DFT-PBEsol gives L11 NiCu (R-3m) a ⟨v_F⟩ of 3.512 10⁵ m/s. PET-MAD-S 1.6 (machine-learned potential) gives ZrNb4C2N3 (R-3m, #166) (remark: without LO-TO splitting) a highest Γ-point phonon frequency of 603 cm-1. DFT-PBEsol predicts that CaCu5-type LaCo5 (under biaxial strain of -1% in the (0001) plane) has an electronic density of states near the Fermi level (within about 0.2 eV) of 1.504 states/eV per atom, a spin polarization near the Fermi level of -80.26 %, a largest single-site spin moment (m_max) of 1.528 μ_B, an E(ε) − E(0) of 1.419 meV/atom and a direction-averaged in-plane stress σ_ip (positive for tension) of -1.973 GPa. In the lab, unstrained LaCo5 (P6/mmm) shows an ordered moment of 1.6 μB (for Co, 293 K, time-of-flight neutron powder diffraction). DFT (LDA) gives MnZnTe2 (R3m, #160) (in the CoZnTe2 lattice) an electronic density of states near the Fermi level (within about 0.2 eV) of 0.582 states/eV per atom, a ⟨v_F⟩ of 2.579 10⁵ m/s, a spin polarization near the Fermi level of -52.94 % and a largest single-site spin moment (m_max) of 4.058 μ_B. DFT-PBEsol gives Al2NP (R3m, #160) a lowest zone-center optical phonon frequency (negative if imaginary) of 147.3 cm-1. DFT-PBEsol predicts that Sr2ZrNbO6 (P4/mmm, #123) has an electronic density of states near the Fermi level (within about 0.2 eV) of 0.224 states/eV per atom. Stillinger-Weber (force field) predicts that ordered Zn0.5Hg0.5Se0.5Te0.5 (R3m, #160) (under biaxial strain of -4.5% in the (10-10) plane) has an atomic volume of 26.6 Å^3/atom. DFT-PBE gives AuAgMg2 (Fm-3m) an atomic volume of 18.2 Å^3/atom. PBE+D3(BJ) predicts that cinnabar (HgS) ((10-10) biaxial strain, ε_∥ = -2.25%, ε_⊥ = 0) has an average distance from each atom to its closest neighbor of 2.417 Å, a shortest center-to-vertex distance in the S coordination polyhedron of 2.416 Å and a maximum distance from S to its first-shell neighbors of 2.420 Å. PBE0 predicts that ordered Hg0.5Cd0.5Se0.5Te0.5 (P3m1, #156) has a calculated direct gap E_g,dir of 1.133 eV. rev-vdW-DF2 predicts that Na2Hf3Cl8 (R3m) (+1.5% biaxial strain in the (11-20) plane) (remark: doubtful: the gap is so narrow that the bands may be inverted) has a direction-averaged hole mass m_h (harmonic mean) of 2.125 m₀. DFT-PBE gives ordered CaZr0.5Hf0.5O3 (Fm-3m, #225) a direction-averaged hole mass m_h (harmonic mean) of 1.253 m₀. DFT-PBEsol predicts that a freestanding sheet of ordered Hf0.75Ti0.25S2 (+1% equibiaxial in-plane strain) has an average distance from each atom to its closest neighbor of 2.487 Å, a vertical distance between the top and bottom atoms of 2.923 Å, a shortest center-to-vertex distance in the Hf coordination polyhedron of 2.509 Å and a maximum distance from Hf to its first-shell neighbors of 2.548 Å. DFT-r2SCAN gives TaNb5N6 (P-6m2, #187) an enthalpy of formation of -1.38 eV/atom. DFT-PBEsol gives W3Mo3Co7 (R3m) an atomic volume of 12.3 Å^3/atom. rigid-ion Morse (force field) predicts that ordered Sn0.5Ge0.5O2 (Cmmm, #65) (under biaxial strain of -1% in the (001) plane) has an E(ε) − E(0) of 3.249 meV/atom and a direction-averaged in-plane stress σ_ip (positive for tension) of -4.952 GPa. DFT-PBEsol predicts that ordered InP0.6As0.4 (R3m, #160) (under biaxial strain of -2.4% in the (0001) plane) has an atomic volume of 25.6 Å^3/atom. DFT-PBEsol predicts that a freestanding sheet of SnTe has a calculated direct gap E_g,dir of 0.836 eV. PET-OMat-S (machine-learned potential) predicts that TiTaRuCo (P4mm) has an elastic modulus C44 of 78.41 GPa, a Poisson's ratio ν_H in the Hill approximation of 0.335, a v_L (polycrystal) of 5.221 km s⁻¹, a v_t (polycrystal) of 2.600 km s⁻¹ and a Debye temperature (elastic) of 354.9 K. DFT (LDA) predicts that wurtzite InP (P6_3mc, #186) has an atomic volume of 24.8 Å^3/atom. When InP (F-43m) is measured, the volume is 25.41 Å³/atom (diffraction). HSE06@PBE predicts that Ba2ZnMoO6 (Fm-3m, #225) (external pressure of 4 GPa) has a calculated VBM–CBM gap of 4.07 eV. MACE-MPA-0 (machine-learned potential) predicts that ordered Sn0.75Si0.25O2 (Immm, #71) has a G_Hill of 90.55 GPa and a VRH Young's modulus of 234.1 GPa. Stillinger-Weber (force field) gives Cd2SSe (P3m1) a compression modulus of 57 GPa. optB88-vdW gives ordered W0.25Mo0.75S2 (Imm2, #44) (remark: doubtful) an average electron effective mass of 0.68 m₀.